r2SCAN meta-GGA gives a two-dimensional structure of graphite (C) [P63/mmc, #194] (2 layers) (remark: doubtful) a work function of 4.36 eV. As measured, C (graphene monolayer, P63/mmc) has a work function of 4.4 eV (monolayer, UPS). r2SCAN meta-GGA predicts that the (101) surface of CuO [P42/mmc] (5.1 Å film) has a work function of 5.57 eV. When CuO (C2/c) is measured, the work function is 5.34 eV (photoelectric threshold of semiconductor, surface possibly not fully clean). DFT (PBEsol) predicts that the (001) surface of Na2FeCdAs2 [P-4m2] (14.4 Å film) has a net moment of 0.59 μB per atom. DFT (PBEsol) gives Al4PAs3 [Pm, #6] (remark: doubtful) a mean electron mass of 0.30 electron masses. DFT (PBEsol) gives Mg2PdZn [P4/mmm, #123] (remark: doubtful) a mean Fermi velocity of 9.388 10⁵ m/s. revPBE gives MnFeCo6Si8 [R3, #146] (remark: doubtful: it includes the strain energy of another functional's geometry) an energy of mixing from FeCo3Si4 and MnCo3Si4 in the R3 structure of 1.823 meV/atom. DFT-LDA gives an In substitutional on Ge (InGe) (site 2 of 3) in Ge3Bi2Te6 [Cm, #8] (1 in 9) a density of states within about 0.4 eV of the Fermi level of 0.219 states/eV per atom. r2SCAN meta-GGA gives PtPd3Si3Ge [Cc, #9] a mean distance from Si to its 8 nearest neighbours of 2.611 Å and a mean distance from Ge to its 8 nearest neighbours of 2.618 Å. SevenNet-0 (machine-learned potential) predicts that a Ga substitutional on Zn (GaZn) in MgZnSe2 [R3m, #160] (1 in 7) has a substitution energy of 0.26 eV. DFT (PBE) gives the (010) surface of Ga3AlP2As2 [Cm] (5.9 Å film) an electron affinity of 5.01 eV. r2SCAN+D3(BJ) gives a two-dimensional structure of Ga4SeS3 [Cm, #8] (2 layers) (remark: doubtful) an ionization potential of 6.11 eV. DFT (PBE) gives the (11-20) surface of Li2Pt [P6/mmm] (8.3 Å film) a density of states within about 0.2 eV of the Fermi level of 0.257 states/eV per atom.